Computed values

Compound; Space group; System; Method; Remark; Result; lab value
orthorhombic BaSrHgAs2; Cmc21, orthorhombic; -; PET-OMat-S (machine-learned potential); -; volume 31.3 Å3/atom; -
hexagonal CuAg3; P-6m2, hexagonal; -; DFT-LDA; -; calculated band gap E_g 0.00 eV; -
tetragonal Nb3Au2; I4/mmm, tetragonal; -; HSE06 hybrid DFT; -; minimum optical phonon frequency ω_min at the Γ point (imaginary modes negative) 95.82 1/cm; -
rhombohedral CdZn4Se4Te; R3m, rhombohedral; 2 GPa; r2SCAN meta-GGA; without LO-TO splitting; highest phonon wavenumber at q = 0 (without LO–TO splitting) 242 1/cm; -
Cd4Hg2S4TeSe; P1; +4.5% biaxial strain in the (001) plane, other dimensions held; DFT (PBEsol); -; minimum optical phonon frequency ω_min at the Γ point (imaginary modes negative) 26.93 1/cm; -
monoclinic Rb2LiAgThO4; Cm, monoclinic; -; DFT (PBEsol); -; volume 17.3 Å3/atom; -
hexagonal MoN; P63/mmc, hexagonal; -; r2SCAN meta-GGA; -; volume 10.0 Å3/atom; MoN (P63mc): volume = 10.01 Å³/atom (diffraction)
trigonal BaBiAsO6; P312, trigonal; -; DD-r²SCANH; -; calculated band gap E_g 4.28 eV; -
tetragonal HfNbCN; P4/mmm, tetragonal; -; DFT (PBEsol); -; "density of states within about 0.2 eV of the Fermi energy 0.349 states/eV per atom; ⟨v_F⟩ 8.012 10⁵ m/s; Voigt–Reuss–Hill shear modulus 192.8 GPa; polycrystalline Young's modulus (Hill) 476.9 GPa; C11 569.7 GPa; C12 248.6 GPa"; -
tetragonal La4SnS3; I4/mmm, tetragonal; -; DFT-LDA; doubtful: it includes the strain energy of another functional's geometry; ΔH_f -1.86 eV/atom; -
tetragonal AgCuZnSiSe4; I-4, tetragonal; -; DFT-LDA; -; ΔH_f -0.34 eV/atom; -
orthorhombic TaNbAs2O10; Amm2, orthorhombic; in the TaNbV2O10 lattice; N12; -; "mean high-frequency relative permittivity 3.753; orientationally averaged refractive index in the long-wavelength limit 1.937"; -
tetragonal FeO4; I-42m, tetragonal; 6 GPa; DFT-LDA; without LO-TO splitting; highest phonon wavenumber at q = 0 (without LO–TO splitting) 1006 1/cm; -
rhombohedral ordered InP0.75Sb0.25; R3m, rhombohedral; -; HSE06 hybrid DFT; -; minimum optical phonon frequency ω_min at the Γ point (imaginary modes negative) 34.85 1/cm; -
cubic Ba2AlTaO6; Fm-3m, cubic; -; GW (G₀W₀@PBEsol); -; calculated E_g^dir 5.303 eV; -
rhombohedral Cd3Zn4Se7; R3m, rhombohedral; -; r2SCAN meta-GGA; without LO-TO splitting; highest phonon wavenumber at q = 0 (without LO–TO splitting) 239 1/cm; -
YNi4Al; Cmmm; -; DFT (PBEsol); without LO-TO splitting; highest phonon wavenumber at q = 0 (without LO–TO splitting) 404 1/cm; -
orthorhombic SrPtBi2; Cmmm, orthorhombic; -; PET-OMAD-S (machine-learned potential); -; ΔH_f -0.57 eV/atom; -
tetragonal Cu2ZnPbSe4; I-42m, tetragonal; -; MACE-MPA-0 (machine-learned potential); -; minimum optical phonon frequency ω_min at the Γ point (imaginary modes negative) 48.00 1/cm; -
tetragonal Li2GaBS4; I-4, tetragonal; -; DFT (PBEsol); -; "minimum optical phonon frequency ω_min at the Γ point (imaginary modes negative) 124.2 1/cm; mean high-frequency relative permittivity 5.313; orientationally averaged refractive index in the long-wavelength limit 2.305; birefringence (n_e − n_o) 0.059"; -
ZrAl2Ga; I4/mmm; -; DFT-LDA; -; bulk modulus B 114 GPa; -
CaCu2Sn; R-3m; -; DFT (PBEsol); -; "ρλ figure of merit for basal-plane transport 14.96 10⁻¹⁶ Ω m²; ρ × λ parallel to the c axis 33.03 10⁻¹⁶ Ω m²; Poisson's ratio ν_H in the Hill approximation 0.275; polycrystalline P-wave velocity 3.980 km s⁻¹; polycrystalline shear wave velocity 2.216 km s⁻¹; θ_D from elastic constants 270.3 K"; -
tetragonal Ag2ZnTiTe4; I-4, tetragonal; -; r2SCAN meta-GGA; -; minimum optical phonon frequency ω_min at the Γ point (imaginary modes negative) 31.09 1/cm; -
cubic HfPtSi; F-43m, cubic; +2% uniaxial strain parallel to [001]; HSE06 hybrid DFT; -; calculated E_g^dir 2.681 eV; -
triclinic Bi4O7; P-1, triclinic; (100)-plane biaxial strain: -1.5%; HSE06 hybrid DFT; -; calculated E_g^dir 2.390 eV; unstrained Bi4O7 (P-1): band gap = 1.82 eV (powder, UV-vis diffuse reflectance)
monoclinic Se; C2/m, monoclinic; 4 GPa; vdW-DF; -; volume 27.5 Å3/atom; Se (P21/c) at ambient pressure: volume = 30.28 Å³/atom (diffraction)
Pt3Al; P-6m2; -; DFT (PBEsol); -; "phonon-limited basal-plane resistivity at 300 K 4.811 μΩ cm; phonon-induced electrical resistivity in the c direction at 300 K 11.56 μΩ cm; λ_ep 0.218; electronic mean free path ℓ at 300 K 15.34 nm"; -
2H delafossite GaCuO2; -; -; PET-MAD-S 1.6 (machine-learned potential); -; "lattice thermal conductivity at 300 K, averaged over x, y and z 23.75 W/m·K; phonon thermal conductivity perpendicular to the c-axis at 300 K 20.00 W/m·K; c-axis phonon thermal conductivity κ_ph at T = 300 K 31.24 W/m·K; isotropic average of the lattice thermal conductivity tensor at 300 K in the absence of isotopic disorder 24.16 W/m·K"; -
tetragonal GaAl2P3; I-4m2, tetragonal; -; HSE06 hybrid DFT; -; calculated E_g^dir 2.615 eV; -
tetragonal HfRuVSi2; I-4m2, tetragonal; -; r2SCAN meta-GGA; doubtful; "Voigt–Reuss–Hill shear modulus 38.91 GPa; polycrystalline Young's modulus (Hill) 108.9 GPa; C11 232.1 GPa; C12 142.2 GPa; C13 148.7 GPa; C33 307.3 GPa"; -
MgLaNi2P2; P-3m1; -; DFT (PBEsol); -; ΔH_f -0.94 eV/atom; -
monoclinic Ba2CdCaSe4; P2/m, monoclinic; -; r2SCAN meta-GGA; -; directional harmonic mean hole mass ⟨1/m_h*⟩⁻¹ 0.485 m_e; -